Task: estimate the hybrid DFT (HSE06) result for Hf2Al in P6_3/mmc.
Answer: density of states within about 0.2 eV of the Fermi energy 0.617 states/eV per atom, GH 67.59 GPa, modulus of elasticity (Hill average) 170.2 GPa, elastic stiffness constant C11 208.9 GPa, elastic stiffness constant C12 106.3 GPa and elastic stiffness constant C13 51.10 GPa

Q: What does hybrid DFT (HSE06) give for Rh2PtCoAl4 in R-3m?
A: The density of states within about 0.2 eV of the Fermi energy is 0.144 states/eV per atom, the spin polarization around the Fermi energy is 25.81 %, the GH is 101.7 GPa, the modulus of elasticity (Hill average) is 259.3 GPa, the elastic stiffness constant C11 is 338.8 GPa and the elastic stiffness constant C12 is 125.5 GPa.

Q: What does DFT (r2SCAN) give for TaNbV2N4 in Pmm2?
A: The density of states within about 0.2 eV of the Fermi energy is 0.087 states/eV per atom.

Task: estimate the hybrid DFT (HSE06) result for TaCu in Cmcm.
Answer: density of states within about 0.2 eV of the Fermi energy 0.532 states/eV per atom and mean Fermi velocity ⟨vF⟩ 5.048 10⁵ m/s

Task: estimate the DFT (LDA) result for IrB2 in P6_3/mmc.
Answer: density of states within about 0.2 eV of the Fermi energy 0.391 states/eV per atom

Task: estimate the SCAN+rVV10 result for VRu2Mg in Fm-3m (pressure: 10 GPa).
Answer: density of states within about 0.2 eV of the Fermi energy 0.761 states/eV per atom and mean Fermi velocity ⟨vF⟩ 3.971 10⁵ m/s

Task: estimate the DFT (PBEsol) result for fcc Ir in Fm-3m (-2.25% uniaxial strain along [111], other dimensions held).
Answer: density of states within about 0.2 eV of the Fermi energy 0.880 states/eV per atom, mean Fermi velocity ⟨vF⟩ 8.105 10⁵ m/s, ħω_p (directional average) 10.92 eV, ωp (basal plane) 10.94 eV, intraband plasma energy for polarisation parallel to the c axis 10.88 eV and ρ0λ averaged over transport directions 3.657 10⁻¹⁶ Ω m²
As measured, Ir (Fm-3m) has a product of resistivity and mean free path of 3.8 10⁻¹⁶ Ω m² (film, 295 K, by Fuchs' model, Fuchs-Sondheimer fit of resistivity against thickness).

Task: estimate the hybrid DFT (HSE06) result for Ca3Cd2As4 in C2/m (on the lattice of Ca3Cd2P4).
Answer: density of states within about 0.2 eV of the Fermi energy 0.051 states/eV per atom